Simulation summary

scheelite-type LuVO₄ (space group I4₁/a, tetragonal) (-1% (110) biaxial strain) was studied in r2SCAN meta-GGA (remark: without LO-TO splitting), where its ω_max(Γ) equals 851 cm-1. As measured, unstrained LuVO4 (I41/a) has a highest zone-centre phonon of 830 cm⁻¹ (Raman).

Within GAM, Hf3SnO8 (space group C2/m) (remark: without LO-TO splitting) is found to have an ω_max(Γ) of 750 cm-1.

Within HSE06 hybrid DFT, AuLi₄ (space group I4/mmm, tetragonal) (remark: without LO-TO splitting) is found to have an ω_max(Γ) of 410 cm-1.

Within DFT-LDA, ZrTe (space group P4/nmm, tetragonal) (-2.4% (001) biaxial strain) (remark: without LO-TO splitting) is found to have an ω_max(Γ) of 205 cm-1.